DFT results

| compound | symmetry | system | functional | remark | result | expt. |
|---|---|---|---|---|---|---|
| LiIO3 | #143 | iodine-site silicon, site fraction 1/6 | SCAN | doubtful: it includes the strain energy of another functional's geometry | substitution energy -3.83 eV | - |
| ε-Cu3Sn | Pmmn | - | MACE-MPA-0 (machine-learned potential) | - | volume 14.4 Å³/atom | volume = 14.05 Å³/atom (diffraction) |